DFT results

Task: estimate the DFT-HSE06 result for monoclinic Ti-Al-Ga compound Ti8AlGa5 (C2/m).
Answer: energy of formation -0.5 eV per atom

Q: What does DFT-r2SCAN give for rhombohedral Mg-Y-Lu-Ni compound MgYLuNi9 (R3m)?
A: The density of states within about 0.4 eV of the Fermi level is 0.826 states/eV per atom, the spin polarisation near the Fermi level is -40.45 %, the shear modulus (Hill average) is 69.51 GPa, the Young's modulus (Hill average) is 180.9 GPa, the elastic constant C11 is 246.1 GPa and the elastic constant C12 is 113.5 GPa.

Q: What does DFT-PBEsol give for monoclinic CGe3Si4 (Cm)?
A: The density of states within about 0.4 eV of the Fermi level is 0.118 states/eV per atom, the shear modulus (Hill average) is 58.98 GPa, the Young's modulus (Hill average) is 146.7 GPa, the Poisson's ratio (Hill average) is 0.244, the Vickers hardness (empirical estimate) is 8.905 GPa and the longitudinal speed of sound in a polycrystal is 6.659 km/s.

Q: What does MACE-MPA-0 (machine-learned potential) give for the (1 1 0) surface plane of cubic Co2ZnSi (cobalt zinc silicide) (Fm-3m) (slab thickness = 5.9 Å)?
A: The surface energy is 1.5 J/m².

Q: What does DFT-HSE06 give for trigonal LaCu2InO4 (lanthanum copper indium oxide) (P-3m1)?
A: The energy of formation is -1.7 eV per atom.

Task: estimate the DD-r2SCANH result for trigonal Hf2PtS4Se2 (P3m1).
Answer: calculated widest gap near the Fermi level 1.278 eV and calculated gap between filled and empty levels 1.278 eV

Q: What does DFT-PBEsol give for WInO4 (I41/a)?
A: The energy of formation is -1.9 eV per atom.

Task: estimate the r2SCAN+rVV10 result for cubic Fr2WBr6 (francium tungsten bromide) (Fm-3m).
Answer: energy of formation -1.4 eV per atom

Task: estimate the DFT (LDA) result for a substitutional boron impurity at the carbon site in tetragonal CHf2N3Ti2 (P4/mmm) (site fraction 1/4) (remark: doubtful: it includes the strain energy of another functional's geometry).
Answer: substitution energy 0.6 eV

Q: What does M11-L give for Y2IrNi3 (R-3m)?
A: The density of states within about 0.4 eV of the Fermi level is 0.702 states/eV per atom.

Q: What does DFT-PBEsol give for CaAuBi (R-3m)?
A: The density of states within about 0.4 eV of the Fermi level is 0.208 states/eV per atom.

Q: What does DFT-r2SCAN give for the tetragonal Au-In compound Au2In (1 0 1) surface (I4/mcm) (slab thickness = 13.6 Å)?
A: The work function is 4.6 eV.

Q: What does r2SCAN+SOC give for the tetragonal Ti-Pt-Al compound TiPt2Al (1 1 0) surface (P4/mmm) (slab thickness = 6.0 Å)?
A: The work function is 4.6 eV.

Q: What does DFT-HSE06 give for the (10-10) surface plane of trigonal MgCd2Se3 (magnesium cadmium selenide) (P-3m1) (slab thickness = 13.7 Å)?
A: The mean distance to the nearest neighbour is 2.614 Å, the distance between the film's outermost nuclei is 13.89 Å and the shortest distance between two atoms is 2.479 Å.

Task: estimate the MACE-MPA-0 (machine-learned potential) result for the cubic Mg-Ti-Au-Ag compound MgTiAuAg (1 1 0) surface (F-43m) (slab thickness = 4.6 Å).
Answer: surface energy 1.0 J/m²

Task: estimate the DFT-HSE06 result for the (001) surface of SrIrSi (P213) (6.4 Å film) (remark: doubtful: it includes the strain energy of another functional's geometry).
Answer: surface energy 1.1 J/m²

Task: estimate the DFT-PBEsol result for hexagonal RbNiBr3 (rubidium nickel bromide) (P63/mmc) (remark: not the ground state).
Answer: energy of formation -1.1 eV per atom

Q: What does DFT-HSE06 give for Sn4Ge9Si3 (P1)?
A: The calculated widest gap near the Fermi level is 0.423 eV and the calculated gap between filled and empty levels is 0.423 eV.

Task: estimate the r2SCAN+rVV10 result for a neutral indium antisite on the aluminum site (next to 3 P and 1 Sb) in monoclinic Al2In3P4Sb (Cm) (supercell size: 30 atoms, reference: pure elements).
Answer: defect formation energy 0.2 eV

Task: estimate the DFT (LDA) result for the monoclinic Br5Ca4P (0 1 0) surface (C2/m) (slab thickness = 8.3 Å) (remark: doubtful: it includes the strain energy of another functional's geometry).
Answer: surface energy 0.6 J/m²

Q: What does DFT-PBEsol give for the (1 0 0) surface plane of tetragonal LaAuAgGe2 (lanthanum gold silver germanide) (I-4m2) (slab thickness = 8.7 Å)?
A: The work function is 3.8 eV.

Task: estimate the MACE-MPA-0 (machine-learned potential) result for the (11-20) surface plane of trigonal RbTlZn2Sb2 (rubidium thallium zinc antimonide) (P-3m1) (slab thickness = 9.0 Å).
Answer: surface energy 0.4 J/m²

Task: estimate the DFT-r2SCAN result for Cl substituting for F (next to 1 V) in Cs2VF4 (I4/mmm) (1 in 20) (remark: not the ground state).
Answer: net spin moment of the cell 15 μB and largest spin moment on one atom 2.416 μB

Q: What does DFT-PBEsol give for a substitutional bromine impurity at the chlorine site in trigonal Na3CrCl6 (sodium chromium chloride) (P-31c) (site fraction 1/24)?
A: The substitution energy is 0.4 eV.

Task: estimate the r2SCAN+SOC result for the orthorhombic Mg-Pt-Pd compound Mg2PtPd3 (1 0 0) surface (Cmmm) (slab thickness = 4.0 Å).
Answer: calculated band gap 0.0 eV

Q: What does PBEsol+DMFT give for a substitutional strontium impurity at the manganese site in cubic CsMnCl3 (cesium manganese chloride) (Pm-3m) (site fraction 1/8)?
A: The largest lasting moment of a d shell in the paramagnet is 4.871 μB and the largest instantaneous moment of a d shell is 4.884 μB.

In the lab, TiS2 (P-3m1) shows a band gap of 0.3 eV (give or take 0.1, an indirect gap, at an unstated temperature, by angle-resolved photoemission, on a nearly stoichiometric sample).
Q: What does DFT-HSE06 give for a substitutional indium impurity at the titanium site in tetragonal TiS2 (titanium sulfide) (I41/amd) (site fraction 1/8)?
A: The calculated widest gap near the Fermi level is 0.393 eV and the calculated gap between filled and empty levels is 0.000 eV.

Q: What does vdW-DF2 give for the (010) surface of Y6ZnSe5 (C2/m) (6.1 Å film)?
A: The work function is 3.4 eV.

Experiment gives undoped OPb (α-OPb litharge, tetragonal, P4/nmm) a band gap of 1.92 eV.
Q: What does r2SCAN+rVV10 give for a substitutional chromium impurity at the lead site in α-OPb (P4/nmm) (site fraction 1/16)?
A: The calculated widest gap near the Fermi level is 0.895 eV and the calculated gap between filled and empty levels is 0.895 eV.

Task: estimate the DFT-PBEsol result for ScPt4Al3 (R-3m).
Answer: density of states within about 0.2 eV of the Fermi level 0.327 states/eV per atom, shear modulus (Hill average) 57.24 GPa, Young's modulus (Hill average) 152.8 GPa, elastic constant C11 292.7 GPa, elastic constant C12 144.8 GPa and elastic constant C13 126.8 GPa

Task: estimate the r2SCAN+D3(BJ) result for the (001) surface of Ti5In6 (Immm) (19.8 Å film).
Answer: work function 4.0 eV

Q: What does MEAM (force field) give for orthorhombic Pd-Ni compound Pd2Ni (Immm)?
A: The shear modulus (Hill average) is 56.09 GPa, the Young's modulus (Hill average) is 153.2 GPa, the Poisson's ratio (Hill average) is 0.365, the longitudinal speed of sound in a polycrystal is 4.911 km/s, the transverse speed of sound in a polycrystal is 2.261 km/s and the elastic Debye temperature is 317.0 K.